Calculated properties

compound & space group & case & observed & functional & result \\
\hline
lithium niobium oxide (Li6Nb2O7) & P-1 & (001) facet & - & DFT-r2SCAN & valence band maximum below the vacuum level 1.64 eV \\
rock-salt thorium monosulfide & - & - & volume 22.93 Å³/atom (diffraction) & r2SCAN+rVV10 & mean atomic volume 23.2 Å^3/atom \\
Nb3Se8Br4 & P2/m & - & - & r2SCAN+rVV10 & enthalpy of formation -0.79 eV atom⁻¹ \\
Ni2In2Ge & P-3m1 & (10-10) surface, no spin & - & DFT-r2SCAN & WF 4.47 eV \\
strontium niobium selenide (SrNb2Se4) & Pmmn & (010) facet & - & DFT-r2SCAN & surface energy γ 0.75 J m-2 \\
Sr3NTe & Cmcm & - & - & DFT-r2SCAN & modulus of rigidity 16 GPa; Young's modulus (Y) 40 GPa \\
thallium titanium sulfide (Tl4Ti3S14) & C2/c & - & - & r2SCAN+rVV10 & total magnetic moment per atom 0.00 Bohr magnetons per atom \\
lithium hafnium nitride (LiHf2N3) & P-3m1 & - & - & DFT-PBEsol & crystal density 9.90 g cm⁻³; energy above the convex hull of competing phases 54 meV per atom \\